First-principles data

1. Na$_{2}$WO$_{4}$ (No. 227), neutral Va$_{Na}$, 28-site supercell, all Δμ = 0 relative to the elemental phases: PBEsol formation energy E$_{f}$ 5.13 eV
2. MnIr$_{3}$ (No. 194): r2SCAN (remark: not the ground state) polycrystalline transverse sound velocity 2.543 km/s, Debye temperature from elastic constants 351.3 K
3. FePdAl$_{2}$ (No. 123), (110) surface plane, 6.2 Å thick layer: PBEsol γ$_{surf}$ 2.10 J m⁻²
4. CoPtZn$_{2}$ (No. 225), (110) surface plane, 8.3 Å thick layer: HSE06 (remark: doubtful: it includes the strain energy of another functional's geometry) γ$_{surf}$ -0.13 J m⁻²
5. Hf6Te7Se5 (Pm): r²SCAN+D3(BJ) ρ 7.542 g/cm^3, ⟨d$_{NN}$⟩ 2.746 Å, lattice parameter along the a axis 6.692 Å, length of lattice vector b 3.872 Å, unit-cell edge length c 20.16 Å, ∠(a, c) of the conventional cell 96.01 degrees
6. Sr$_{6}$S$_{5}$Se (No. 12): PET-OMat-S (machine-learned potential) modulus of rigidity (Hill average) 31.10 GPa, isotropic Young's modulus in the Voigt–Reuss–Hill (VRH) scheme 75.78 GPa, Voigt-Reuss-Hill Poisson ratio ν$_{VRH}$ 0.218, longitudinal wave speed c$_{L}$ in a polycrystal 4.814 km/s, polycrystalline transverse sound velocity 2.890 km/s, Debye temperature from elastic constants 311.9 K
7. In$_{3}$AsS$_{2}$ (No. 71): r2SCAN calculated VBM–CBM gap 0.00 eV
8. NaLi$_{2}$LaP$_{2}$ (No. 164), (11$\bar{2}$0) surface plane, 10.7 Å thick layer: LDA (VWN) (remark: doubtful: it includes the strain energy of another functional's geometry) γ$_{surf}$ 1.02 J m⁻²
9. ordered AlAs$_{0.6}$Sb$_{0.4}$ (No. 8): PET-OMat-S+D3(BJ) (machine-learned potential) (remark: without LO-TO splitting) highest phonon wavenumber at q = 0 (without LO–TO splitting) 361 1/cm
10. Li$_{2}$InSbSe$_{4}$ (No. 119), (100) surface plane, 5.6 Å thick layer: HSE06 (remark: doubtful: this k-mesh is coarse for a metal) ionization energy 5.19 eV
11. ScPtGa (No. 187), neutral B$_{i}$, calculated in a cell of 36 atoms: HSE06 (remark: doubtful: the cells may differ in a second way, such as a distortion that only some of them made, so their differences needn't come from the stated change) density of states within about 0.4 eV of the Fermi energy 0.355 states/eV per atom
12. Al$_{5}$Ge (No. 65): r²SCAN+SOC density of states within about 0.4 eV of the Fermi energy 0.382 states/eV per atom
13. Heusler YCu$_{2}$In, (110) surface plane, 4.6 Å thick layer: r²SCAN+SOC (remark: doubtful) density of states within about 0.2 eV of the Fermi energy 0.475 states/eV per atom
14. Ti$_{2}$NbSn (No. 63), (001) surface plane, 9.4 Å thick layer: r2SCAN ⟨d$_{NN}$⟩ 2.755 Å, film thickness (nucleus to nucleus) 7.646 Å, closest atom–atom distance 2.705 Å
15. HfMoNi6 (P-6m2): PBEsol density of states within about 0.4 eV of the Fermi energy 0.725 states/eV per atom
16. Nb$_{3}$Ge$_{2}$ (No. 127): HSE03 density of states within about 0.2 eV of the Fermi energy 0.493 states/eV per atom
17. Sc5AsSe5 (C2/m): PBEsol compression modulus 75 GPa
18. AlBAs$_{2}$ (No. 115), Sn$_{B}$, sublattice concentration 1/8: r2SCAN lattice parameter along the a axis 3.757 Å, unit-cell edge length c 10.71 Å, average distance from the dopant site to its 4 nearest neighbors 2.559 Å, ΔV$_{atom}$/V$_{atom}$ 4.704 %
19. Sc$_{2}$NiGa, slab cut parallel to the (110) plane, ~9 Å thick, indexed on the ordered crystal's axes, outermost Ni replaced by Pd: HSE06 density of states within about 0.2 eV of the Fermi energy 0.540 states/eV per atom
20. BaSn3 (I4/mmm): r²SCAN+SOC calculated VBM–CBM gap 0.00 eV; vs measured: BaSn3 (P63/mmc): band gap 0 eV (metallic, no gap)
21. KNa$_{2}$Au$_{3}$P$_{2}$ (No. 166): r2SCAN modulus of rigidity (Hill average) 12.45 GPa, isotropic Young's modulus in the Voigt–Reuss–Hill (VRH) scheme 33.35 GPa, elastic constant C$_{11}$ 45.93 GPa, elastic constant C$_{12}$ 26.71 GPa, elastic constant C$_{13}$ 25.06 GPa, elastic constant C$_{33}$ 70.26 GPa
22. LiMgN (F-43m), (110) surface, 7.0 Å film: sX-LDA calculated VBM–CBM gap 1.86 eV; vs measured: bulk LiMgN (alloy, Fm-3m): band gap 3.3 eV
23. InRhO$_{3}$ perovskite, (100) surface plane, 5.4 Å thick layer: HSE06 calculated VBM–CBM gap 1.37 eV
24. Y$_{4}$RuIr$_{2}$ (No. 166): PET-OMAD-S (machine-learned potential) elastic constant C$_{44}$ 53.15 GPa, Voigt-Reuss-Hill Poisson ratio ν$_{VRH}$ 0.336, longitudinal wave speed c$_{L}$ in a polycrystal 4.080 km/s, polycrystalline transverse sound velocity 2.030 km/s, Debye temperature from elastic constants 243.1 K
25. ordered Zr$_{0.5}$Ti$_{0.5}$Si$_{2}$ (No. 2), (010) surface plane, 10.0 Å thick layer: OFR2 density of states within about 0.2 eV of the Fermi energy 0.507 states/eV per atom
26. L12 TaRh3 (Pm-3m), Li substituting for Rh, 1 in 24: HSE12 density of states within about 0.4 eV of the Fermi energy 0.334 states/eV per atom
27. Ba$_{2}$SnBiO$_{6}$ (No. 225), Pb$_{Bi}$, sublattice concentration 1/4: AM05 (remark: doubtful: it includes the strain energy of another functional's geometry) ΔE$_{sub}$ 0.41 eV
28. NbPtGe (No. 62): HSE06 density of states within about 0.4 eV of the Fermi energy 0.417 states/eV per atom
29. Hf$_{4}$C$_{2}$AsSe (No. 187): PBEsol lowest Γ-point phonon frequency excluding acoustic modes (imaginary reported as negative) 77.58 1/cm
30. LaPdAuSn2 (P4/nmm), (100) surface, 6.9 Å film: PBEsol γ$_{surf}$ 1.08 J m⁻²
31. Ag$_{2}$PO$_{4}$ (No. 70), As$_{P}$, sublattice concentration 1/6: PBEsol ΔE$_{sub}$ 3.85 eV
32. BaGa2Si2 (Cmcm), (100) surface, 8.5 Å film: rev-vdW-DF2 (remark: doubtful: it includes the strain energy of another functional's geometry) γ$_{surf}$ 0.82 J m⁻²